Computed values

Within r2SCAN, VOs (space group Pm-3m) is found to have a spontaneous magnetization of 0.31 T and a spin polarization P at the Fermi energy of 65 %.

Within r2SCAN, La2Ni16In (space group R3m) is found to have a spontaneous magnetization of 0.30 T and a spin polarization P at the Fermi energy of -61 %.

Within r2SCAN+U, K2Pu3O6 (space group C2/m) is found to have a spontaneous magnetization of 0.78 T.

Ce6WO12 (space group R-3) was studied in r2SCAN+U, where its spontaneous magnetization equals 0.24 T and its spin polarization P at the Fermi energy equals 100 %.

Within r2SCAN, Sr8Ni (space group Fm-3m) is found to have a spontaneous magnetization of 0.026 T and a spin polarization P at the Fermi energy of -13 %.

C16H18Br2N2NiO2S4 (space group P-1) was studied in r2SCAN+rVV10, where its spontaneous magnetization equals 0.044 T.

LaNbGe (space group P4/nmm) was studied in r2SCAN, where its spontaneous magnetization equals 0.11 T and its spin polarization P at the Fermi energy equals 48 %.

Y2MgZn (space group P4/mmm) was studied in r2SCAN, where its spontaneous magnetization equals 0.030 T and its spin polarization P at the Fermi energy equals 3 %.

Within r2SCAN, Sr8PdGa2 (space group C2/m) is found to have a spontaneous magnetization of 0.014 T and a spin polarization P at the Fermi energy of -10 %.

Within r2SCAN, TiFe2Pd6 (space group Fmmm) is found to have a spontaneous magnetization of 0.64 T and a spin polarization P at the Fermi energy of -26 %.

Ti5Zn4Al (space group P4/mmm) was studied in r2SCAN, where its spontaneous magnetization equals 0.21 T and its spin polarization P at the Fermi energy equals 7 %.

Within r2SCAN, ScCo4Cu (space group F-43m) is found to have a spontaneous magnetization of 0.91 T and a spin polarization P at the Fermi energy of -68 %.

Within r2SCAN, Y2Mg6Zr (space group P6/mmm) is found to have a spontaneous magnetization of 0.023 T and a spin polarization P at the Fermi energy of -8 %.

SrCa2Mg2 (space group P21/m) was studied in r2SCAN, where its spontaneous magnetization equals 0.005 T and its spin polarization P at the Fermi energy equals 14 %.

Within r2SCAN, Pd14PtTe (space group Amm2) is found to have a spontaneous magnetization of 0.17 T and a spin polarization P at the Fermi energy of -50 %.

Within r2SCAN+rVV10, SrAg2NpCl8 (space group P-1) is found to have a spontaneous magnetization of 0.11 T.

Within r2SCAN, Cs2MnRhH6 (space group P-3m1) is found to have a spontaneous magnetization of 0.064 T and a spin polarization P at the Fermi energy of 32 %.

Bi3IrO7 (space group Cmcm) was studied in r2SCAN, where its spontaneous magnetization equals 0.058 T and its spin polarization P at the Fermi energy equals -14 %.

BaSr6Ca2 (space group C2/m) was studied in r2SCAN, where its spontaneous magnetization equals 0.017 T and its spin polarization P at the Fermi energy equals -12 %.

Within r2SCAN, HfMnCu4 (space group F-43m) is found to have a spontaneous magnetization of 0.57 T and a spin polarization P at the Fermi energy of -12 %.

CsFePuS3 (space group P21/m) was studied in r2SCAN+rVV10, where its spontaneous magnetization equals 0.068 T and its spin polarization P at the Fermi energy equals 100 %.

NiPtIrO6 (space group P-31c) was studied in r2SCAN+U, where its spontaneous magnetization equals 0.12 T and its spin polarization P at the Fermi energy equals -92 %.

Within r2SCAN, Mg2Ni5AlB2 (space group P4/mbm) is found to have a spontaneous magnetization of 0.039 T and a spin polarization P at the Fermi energy of 4 %.

Within r2SCAN+U, KMnCrF6 (space group P-31c) is found to have a spontaneous magnetization of 0.65 T.

La6InGa (space group P4/mmm) was studied in r2SCAN, where its spontaneous magnetization equals 0.060 T and its spin polarization P at the Fermi energy equals 14 %.

Within r2SCAN, CsPd2F6 (space group Fd-3m) is found to have a spontaneous magnetization of 0.22 T and a spin polarization P at the Fermi energy of 100 %.

Within r2SCAN+rVV10, CeSCl (space group P21/c) is found to have a spontaneous magnetization of 0.14 T.

NaCrSe2 (space group R-3m) was studied in r2SCAN, where its spontaneous magnetization equals 0.42 T. Experiment gives it a saturation moment per atom of 0.75 μB (single crystal, in a saturating field, 2 K, SQUID magnetometry).

Fe5Ga3 (space group Cmmm) was studied in r2SCAN, where its spontaneous magnetization equals 1.50 T and its spin polarization P at the Fermi energy equals -12 %.

Within r2SCAN+U, NaMn2Cl6 (space group C2/m) is found to have a spontaneous magnetization of 0.49 T.

Within r2SCAN, Rb3K(O2)3 (space group C2/c) is found to have a spontaneous magnetization of 0.12 T and a spin polarization P at the Fermi energy of -100 %.

Within r2SCAN, FePt5Ag2 (space group I4/mmm) is found to have a spontaneous magnetization of 0.48 T and a spin polarization P at the Fermi energy of -19 %.